- ordered SrPdMnSi0.5Ge1.5 [C2, #5]: HSE06 (remark: doubtful) ΔHf -0.62 eV/atom
- NbPd2P2 [P-3m1, #164]: HISS calculated band gap 0.00 eV
- La2YScO6 [R3, #146]: rVV10 CBM effective mass 0.66 m_0
- lanthanum aluminium oxide (LaAlO3) [P63/mmc, #194]: r²SCAN+D3(BJ) cell volume per atom 13.4 Å3/atom; vs lab value: LaAlO3 (Pm-3m): volume = 11.08 Å³/atom (diffraction)
- GaGeBi [R-3m, #166]: LDA bulk elastic modulus 51 GPa
- MnAgZnIn [P4mm, #99], under uniaxial strain of -1.5% in the [110] direction: PET-OMat-S (machine-learned potential) (remark: doubtful: it relaxed to a cell whose proportions differ from the given one's by over 8%) lowest Γ-point phonon frequency excluding acoustic modes (imaginary reported as negative) 64.49 cm-1
- Cs5F4Cl [C2/m, #12], under +1.12% shear between [100] and [010]: PBEsol (remark: without LO-TO splitting) highest phonon wavenumber at q = 0 (without LO–TO splitting) 196 cm-1
- HfTi2Pt4Sb4 [I-42m]: PBEsol (remark: doubtful) static relative permittivity 22.2
- Ni3Au3Pd2 [C222, #21]: r2SCAN mean density of states in a window of roughly ±0.4 eV centred on EF 0.797 states/eV per atom, spin polarization near the Fermi level -63.61 %, highest zone-center phonon frequency of the computed cell 216.7 cm-1, maximum site-projected spin moment 0.944 μ_B, formation energy referenced to the I4/mmm phases of Ni3Pd and Au3Pd 92.46 meV atom⁻¹
- CdAsP [I212121, #24]: LAK (remark: doubtful: it includes the strain energy of another functional's geometry) ΔHf -0.14 eV/atom
- Hf2TiSiO8 [I-4m2], at 3 GPa: PBEsol lowest Γ-point phonon frequency excluding acoustic modes (imaginary reported as negative) 98.00 cm-1, average κL at 300 K 5.504 W m⁻¹ K⁻¹, κL perpendicular to c at 300 K 5.449 W m⁻¹ K⁻¹, c-axis phonon thermal conductivity κph at T = 300 K 5.614 W m⁻¹ K⁻¹, orientation-averaged phonon thermal conductivity at 300 K for isotopically pure material 5.517 W m⁻¹ K⁻¹
- LiAg2SbS4 [I-4, #82], under uniaxial strain of +0.5% in the [110] direction: HSE06 c lattice constant 11.19 Å, crystal density 4.157 g/cm^3, average distance from each atom to its closest neighbor 2.421 Å, minimum first-shell distance around Sb 2.353 Å, maximum distance from Sb to its first-shell neighbors 2.354 Å, average lateral strain -0.164 %
- Zr2PtRuSi2 [Pmn21, #31]: r2SCAN cell volume per atom 16.2 Å3/atom
- Na2SnZrS4 [P2/m]: PBEsol highest zone-center phonon frequency of the computed cell 295.5 cm-1
- ordered BeS0.5Se0.5 [P-4m2, #115], under 1.5 GPa: PET-OMat-S+D3(BJ) (machine-learned potential) (remark: without LO-TO splitting) highest phonon wavenumber at q = 0 (without LO–TO splitting) 651 cm-1
- CuIr3 [Cmmm], +2.4% uniaxial strain along [100]: PET-OMat-S (machine-learned potential) cell volume per atom 14.2 Å3/atom
- Cs2HgTe [Fm-3m, #225]: AM05+SOC calculated smallest direct gap 1.756 eV
- HfSSe [P3m1], -2.4% biaxial strain in the (0001) plane, other dimensions held: PET-OMat-S+D3(BJ) (machine-learned potential) (remark: without LO-TO splitting) highest phonon wavenumber at q = 0 (without LO–TO splitting) 343 cm-1
- CoPt8 [I4/mmm, #139], ε_biax = +1.5% in the (001) plane, all other strains zero: r2SCAN (remark: without LO-TO splitting) highest phonon wavenumber at q = 0 (without LO–TO splitting) 173 cm-1
- InScO3 [P63/mmc, #194]: PBEsol crystal density 5.398 g/cm^3, average distance from each atom to its closest neighbor 2.082 Å, a 3.431 Å, c lattice constant 12.54 Å, mean Sc-site bond distance (CN = 5) 2.032 Å
- ZnAlSbTe [R3m, #160]: GW (G0W0 from r²SCAN) calculated band gap 2.26 eV
- Al2CS [P-4m2, #115], under 6 GPa: r2SCAN a 3.390 Å, c lattice constant 5.048 Å, crystal density 2.806 g/cm^3, average distance from each atom to its closest neighbor 2.036 Å, minimum first-shell distance around C 1.945 Å, maximum distance from C to its first-shell neighbors 1.945 Å
- Ac4N2Se3 [C2/m, #12]: PBEsol ΔHf -1.75 eV/atom
- Zr2InZn [P4/mmm, #123]: BLYP cell volume per atom 21.2 Å3/atom